DFT results

TM gives the (11-20) face of AuSn2Sb in R-3m (8.4-Å-thick slab) a density of states within about 0.2 eV of the Fermi level of 0.452 states/eV per atom. Measurements on Cr2B (Fddd) find a = 4.261, b = 7.402, c = 14.704 Å (powder, X-ray diffraction, on the paper's own axes) and a density of 6.53 g/cm³ (orthorhombic, calculated from lattice constants). DFT (r2SCAN) gives Cr2B in Fddd a lattice constant a of 4.186 Å, a lattice constant b of 7.283 Å, a lattice constant c of 14.50 Å, a density of 6.900 g/cm³, a mean distance to the nearest neighbour of 2.153 Å and a mean distance from B to its 10 nearest neighbours of 2.165 Å. DFT (r2SCAN) gives Fe2CoGaC in P2/m a lattice constant a of 3.785 Å, a lattice constant b of 3.784 Å and a lattice constant c of 3.786 Å. hybrid DFT (HSE06) gives CrRu3 in P63/mmc an elastic constant C33 of 640.7 GPa, an elastic constant C44 of 184.9 GPa, a Poisson's ratio (Hill average) of 0.274, a longitudinal speed of sound in a polycrystal of 7.120 km/s, a transverse speed of sound in a polycrystal of 3.974 km/s and an elastic Debye temperature of 563.8 K. rVV10 predicts that ordered Ga0.625Al0.375Se0.875S0.125 in P3m1 has a shear modulus (Hill average) of 17.62 GPa, a Young's modulus (Hill average) of 44.63 GPa, an elastic constant C11 of 89.28 GPa and an elastic constant C12 of 24.80 GPa. DFT (r2SCAN) gives neutral As_P (next to 1 Al and 3 Ga) in ordered Ga0.625Al0.375P0.25As0.75 in Pm (32-atom supercell) a mean outward shift of the defect site's first shell of neighbours of 0.053 Å and a largest shift of a host atom of 0.067 Å. DFT-PBEsol gives neutral Zr_Ni in ZrNi2Cu in I4/mmm (32-atom supercell) a density of states within about 0.4 eV of the Fermi level of 0.548 states/eV per atom. Stillinger-Weber (force field) predicts that Cd3Zn2TeSe4 in Cm has a shear modulus (Hill average) of 27.27 GPa, a Young's modulus (Hill average) of 70.54 GPa, a highest zone-centre vibration of the computed cell of 314.0 cm⁻¹, an energy of mixing from Cd3Zn2Se5 and Cd3Zn2Te5 in the Cm structure of 23.24 meV/atom, a Poisson's ratio (Hill average) of 0.293 and a longitudinal speed of sound in a polycrystal of 4.052 km/s. GW (G₀W₀@r²SCAN) gives Hg_Ga (site 2 of 2) in CdGa4O7 in C2/c (1-in-8 replacement) a computed gap between filled and empty levels of 1.655 eV. r²SCAN+SOC gives the (110) surface of Nb2VAu in P4/mmm (6.8 Å film) a surface energy of 2.0 J/m². DFT (r2SCAN) predicts that ordered Ba2Si0.5Ge0.5O4 in Pm has an energy of formation of -3.0 eV per atom. DFT (r2SCAN) predicts that the (10-10) surface of La2Cu6P3 in P-62m (12.4 Å film) (remark: doubtful) has a density of states within about 0.2 eV of the Fermi level of 0.353 states/eV per atom. MACE-MPA-0 (machine-learned potential) gives neutral V_Cr in chromic iodide (CrI3) in P-31m (supercell size: 24 atoms, chemical potential limit: Cr-rich) (remark: doubtful: it includes the strain energy of another functional's geometry) a defect formation energy of 2.7 eV. hybrid DFT (HSE06) predicts that the (11-20) face of ordered Mg0.5Hg0.5I in R-3m (10.2-Å-thick slab) has a surface energy of 0.1 J/m². DFT (r2SCAN) gives the (101) face of Mg2Sc2Zr in I4/mmm (9.5-Å-thick slab) a surface energy of 1.4 J/m². DFT-PBEsol gives ordered Hf0.5Ti0.5Ir2Ga in Cmmm a volume of 15 Å³ per atom. SCAN gives LaLuAl2O6 in Imm2 a computed widest gap near the Fermi level of 4.914 eV and a computed gap between filled and empty levels of 4.914 eV. MACE-MPA-0 (machine-learned potential) predicts that neutral V_Au in Pd3Au4Bi in I4/mmm (vs. pure elements, 32 atoms/cell) has a defect formation energy of 0.8 eV. DFT-PBEsol gives Zr3Mn2Au in P4/mmm an elastic constant C33 of 217.4 GPa, an elastic constant C44 of 7.41 GPa and a Poisson's ratio (Hill average) of 0.422. PET-OMat-S (machine-learned potential) gives neutral Au_Ti in TiNbAu in P4/nmm (vs. pure elements, 24 atoms/cell) a defect formation energy of 0.8 eV. DFT (LDA) predicts that Sc6Ir5Pt in Cmmm (remark: doubtful: it includes the strain energy of another functional's geometry) has an energy of formation of -1.1 eV per atom. MACE-MPA-0+D3(BJ) (machine-learned potential) gives neutral V_Te (next to 2 Ga) in BiSb2GaTe6 in P1 (vs. pure elements, 30 atoms/cell) a defect formation energy of 1.1 eV. DFT (r2SCAN) gives Ca3Cu2Al7 in C2/m a computed band gap of 0.0 eV. MACE-MPA-0 (machine-learned potential) predicts that Ti4MnTe4 in I4/m has a bulk modulus of 57 GPa.